According to MACE-MPA-0 (machine-learned potential), Fe₂BSb (P2₁, No. 4) (+0.75% (001) biaxial strain) has a strain energy per atom of 0.751 meV atom⁻¹ and an average in-plane stress (σ_xx + σ_yy)/2 (tensile > 0) of 1.145 GPa. According to DFT-r2SCAN, HfTi2NbSi4 (Pmmm) (-1.2% biaxial strain in the (001) plane) has an a of 3.613 angstrom, a lattice constant b of 4.443 angstrom, a c of 7.652 angstrom, a volumetric mass density of 6.481 g/cm³, an average nearest-neighbor distance of 2.620 angstrom and a minimum distance from Nb to its nearest neighbors of 2.606 angstrom. At the DFT-PBE level, a freestanding sheet of AlCuI₄ (in-plane ε_xx = ε_yy = -0.5%) shows an average nearest-neighbor distance of 2.778 angstrom, a distance between the outermost atomic planes of 3.334 angstrom, a minimum distance from Al to its nearest neighbors of 2.725 angstrom and a largest Al–ligand distance in the first coordination shell of 2.835 angstrom. At the DFT-PBE level, a freestanding sheet of MgSnO₂ (uniaxial strain ε_xx = +1.5%, x ∥ shortest lattice vector) (remark: doubtful) shows an E_vac − E_VBM of 3.69 eV. According to DFT (LDA), NbCaO₂S (P4/mmm, No. 123) has a heat of formation of -2.55 eV per atom. At the DFT-PBE level, YSc₂N₃ (I4/mmm, No. 139) shows a mean atomic volume of 12.7 Å³/atom. At the DFT-PBE level, Ni3Sn2Bi2 (Cm) shows a heat of formation of 0.02 eV per atom. At the DFT-PBEsol level, 3R-AlCuO₂ (remark: without LO-TO splitting) shows an ω_max(Γ) of 753 cm^-1. Measurements on AlCuO2 (R-3m) find a highest zone-centre phonon of 767.2 cm⁻¹ (rhombohedral delafossite, Raman spectroscopy). At the DFT-PBEsol level, Si2GeSn (P-4m2) (-2% biaxial strain in the (001) plane) shows an a of 3.993 angstrom, a c of 5.876 angstrom, a volumetric mass density of 4.386 g/cm³, an average nearest-neighbor distance of 2.448 angstrom, a minimum distance from Si to its nearest neighbors of 2.415 angstrom and a largest Si–ligand distance in the first coordination shell of 2.547 angstrom. At the PET-OMat-S+D3(BJ) (machine-learned potential) level, SnZrS₄ (P3m1, No. 156) shows a mean atomic volume of 22.4 Å³/atom. According to DFT-PBE, CoRu₄ (R3̄m, No. 166) ((0001) in-plane biaxial strain of +2.4%, no out-of-plane cell relaxation) has a net magnetic moment μ of 0.34 μ_B/atom. At the PET-OMAD-S (machine-learned potential) level, a freestanding sheet of YCl₃ (in-plane ε_xx = ε_yy = -1.5%) (remark: without LO-TO splitting) shows an ω_max(Γ) of 305 cm^-1.